Task: estimate the HSE06 hybrid DFT result for Ga6PAs4Sb [Cm].
Answer: computed largest eigenvalue gap in the neighborhood of the Fermi level 0.850 eV and computed energy separation between the highest filled and lowest empty states 0.850 eV

Experiment gives undoped Zn3P2 (P42/nmc) a band gap of 1.5 eV (300 K, direct).
Task: estimate the DFT (PBEsol) result for the point defect Cd_Zn (site 2 of 3) in α-trizinc diphosphide [P42/nmc] (1/24 substitution).
Answer: computed largest eigenvalue gap in the neighborhood of the Fermi level 0.240 eV and computed energy separation between the highest filled and lowest empty states 0.240 eV

Task: estimate the HSE06 hybrid DFT result for the point defect Ga_Si in Ag2ZnSiTe4 [I-4] (1/5 substitution).
Answer: computed largest eigenvalue gap in the neighborhood of the Fermi level 1.473 eV and computed energy separation between the highest filled and lowest empty states 0.000 eV

Experimentally, undoped Sr3Ti2O7 (I4/mmm) has a band gap of 3.22 eV (powder, photoelectrochemical photocurrent spectrum).
Task: estimate the HSE06 hybrid DFT result for the point defect W_Ti in Ruddlesden–Popper Sr3Ti2O7 [I4/mmm] (1/4 substitution) (remark: doubtful: the moment doesn't fit the electron count, so bands are partly filled on this k-mesh).
Answer: computed largest eigenvalue gap in the neighborhood of the Fermi level 2.625 eV, computed energy separation between the highest filled and lowest empty states 0.000 eV, total spin magnetic moment of the cell 1.497 Bohr magnetons and largest local spin magnetic moment μ_spin 0.683 Bohr magnetons

Q: What does M08-HX give for K2As3 [Fmmm]?
A: The computed largest eigenvalue gap in the neighborhood of the Fermi level is 2.317 eV and the computed energy separation between the highest filled and lowest empty states is 2.317 eV.

Q: What does HSE06 hybrid DFT give for the point defect V_Cl (q = 0) (next to 1 Cd and 2 Mg) in a sheet of MgCd2Cl6 (27-atom simulation cell)?
A: The computed largest eigenvalue gap in the neighborhood of the Fermi level is 3.112 eV, the computed energy separation between the highest filled and lowest empty states is 1.433 eV, the total spin magnetic moment of the cell is 1 Bohr magnetons and the largest local spin magnetic moment μ_spin is 0.330 Bohr magnetons.

Task: estimate the GW (G0W0@PBEsol) result for Hg5O4Cl2 [Ibam].
Answer: computed largest eigenvalue gap in the neighborhood of the Fermi level 1.064 eV and computed energy separation between the highest filled and lowest empty states 1.064 eV

Q: What does DD-r2SCANH give for FeZrBr6 [C2/m] (remark: doubtful)?
A: The computed largest eigenvalue gap in the neighborhood of the Fermi level is 3.705 eV.

Task: estimate the HSE06 hybrid DFT result for Ac2MnO2Se2 [P-1].
Answer: computed largest eigenvalue gap in the neighborhood of the Fermi level 2.990 eV, computed energy separation between the highest filled and lowest empty states 2.990 eV and largest local spin magnetic moment μ_spin 4.240 Bohr magnetons

Q: What does HSE06 hybrid DFT give for Sn substituting for Sb (site 3 of 4) in InAl5As2Sb4 [P3m1] (1 in 12) (remark: doubtful)?
A: The computed largest eigenvalue gap in the neighborhood of the Fermi level is 0.537 eV.

Measurements on Si0.5Ge0.5 (alloy, amorphous) find an optical gap of 1.43 eV (film, hydrogenated a-Si,Ge:H, about 50 at.% Ge, magnetron sputtered, Tauc plot).
Task: estimate the HSE06@PBE result for the point defect Ge_Si (q = 0) in SiGe [P3m1] (36-atom simulation cell).
Answer: computed largest eigenvalue gap in the neighborhood of the Fermi level 0.864 eV and computed energy separation between the highest filled and lowest empty states 0.864 eV

Q: What does r2SCAN meta-GGA give for the point defect Cl_Se in kesterite-type Ag2ZnGeSe4 (1/16 substitution) (remark: doubtful)?
A: The computed largest eigenvalue gap in the neighborhood of the Fermi level is 0.440 eV.